{"compound": "MoN6Nb5", "space_group": "#187", "method": "PET-OMat-S (machine-learned potential)", "volume per atom [Å^3/atom]": 10.8}
{"compound": "C6HfSi5", "space_group": "#156", "method": "MACE-MPA-0 (machine-learned potential)", "volume per atom [Å^3/atom]": 11.5}
{"compound": "Ta2O5 (tantalum(V) oxide)", "space_group": "#55", "system": "biaxially strained by -2% in the (001) plane", "method": "DFT (PBEsol)", "volume per atom [Å^3/atom]": 16.6, "lab value": "unstrained Ta2O5 (Pmmm): volume 12.73 Å³/atom (diffraction)"}
{"compound": "Ag3Sb", "space_group": "Pmmn", "system": "+2% biaxial strain in the (010) plane", "method": "DFT (PBE)", "volume per atom [Å^3/atom]": 20.3, "lab value": "unstrained Ag3Sb (Pmmn): volume 19.03 Å³/atom (diffraction)"}